Simulation summary

DFT (LDA) run on CsSc3Au2Te6 (C2/m), +1.5% uniaxial strain along [010] finished: cell volume per atom = 29.0 Å^3/atom
DFT (LDA) run on rock-salt AgF (Fm-3m), +1% biaxial strain in the (110) plane finished: cell volume per atom = 13.9 Å^3/atom [expt.: unstrained AgF (Fm-3m): volume 14.89 Å³/atom (diffraction)]
DFT (PBEsol) run on Ba₂MnVO₆ (Pmm2, No. 25), +1.5% (001) biaxial strain (remark: doubtful) finished: total energy per atom referenced to zero strain = 4.071 meV/atom
DFT (PBEsol) run on CoNi₂Al (R3̄m, No. 166) finished: electronic DOS in a window of about ±0.2 eV centered on the Fermi energy = 0.946 states/eV per atom, average Fermi velocity = 2.941 10⁵ m/s, DOS spin polarization near EF = -43.77 %, maximum local spin moment = 1.638 Bohr magnetons
Tersoff (force field) run on lonsdaleite Ge, +0.75% (0001) biaxial strain (remark: without LO-TO splitting) finished: top zone-centre optical mode = 328 1/cm [expt.: unstrained Ge (4-layer polytype, P63/mmc): highest zone-centre phonon 299 cm⁻¹ (powder, Raman)]
DFT (PBE) run on NaFeP₂S₇ (C2, No. 5) finished: formation enthalpy = -0.38 eV per atom
PBE+D3(BJ) run on ordered Sn₀.₅Ge₀.₅SSe (Pm, No. 6), uniaxial strain ∥ [001]: +1.6% finished: unit-cell edge length a = 5.830 Å, b-axis lattice constant = 3.622 Å, lattice parameter c = 6.410 Å, D_calc = 5.072 g/cm^3, mean nearest-neighbor separation = 2.537 Å, minimum first-shell coordination distance d_min of Se = 2.564 Å
vdW-DF-cx run on MoZr4N5 (Immm) (remark: doubtful: it includes the strain energy of another functional's geometry) finished: formation enthalpy = -1.85 eV per atom
SevenNet-l3i5 (machine-learned potential) run on ordered Mg₀.₅Zn₀.₅Al₂O₄ (Cm, No. 8) finished: bulk modulus B0 = 185 GPa
r²SCANh run on rhombohedral BaTiO3 (R3m), +0.8% uniaxial strain along [0001] finished: calculated lowest direct bandgap = 3.942 eV [expt.: unstrained BaTiO3 (tetragonal, P4mm): smallest direct gap 3.13 eV (single crystal, 298 K, from k^2 extrapolation, optical absorption edge)]
DFT (PBE) run on ordered CGe₁.₅Si₁.₅ (Cm, No. 8) (remark: doubtful: it includes the strain energy of another functional's geometry) finished: formation enthalpy = 0.36 eV per atom
DFT (PBE) run on NbSSe, two-dimensional crystal, biaxial strain ε∥ = +1% (remark: doubtful) finished: WF = 6.03 eV
DFT (PBE) run on MgGaTe2I (P2/m), on the lattice of MgInTe2I (remark: doubtful) finished: electronic DOS in a window of about ±0.2 eV centered on the Fermi energy = 0.188 states/eV per atom
DFT (PBE) run on Ti₂CN (R3̄m, No. 166), uniaxial strain ∥ [11̄00]: -2.4% finished: average transverse strain = 0.533 %
DFT (PBEsol) run on ordered CaBr₁.₅Cl₀.₅ (Pm, No. 6), under uniaxial strain of +2.4% in the [001] direction, other dimensions fixed finished: calculated band gap = 4.46 eV
PBE+U run on FeHfF7 (P21/m) finished: cell volume per atom = 14.5 Å^3/atom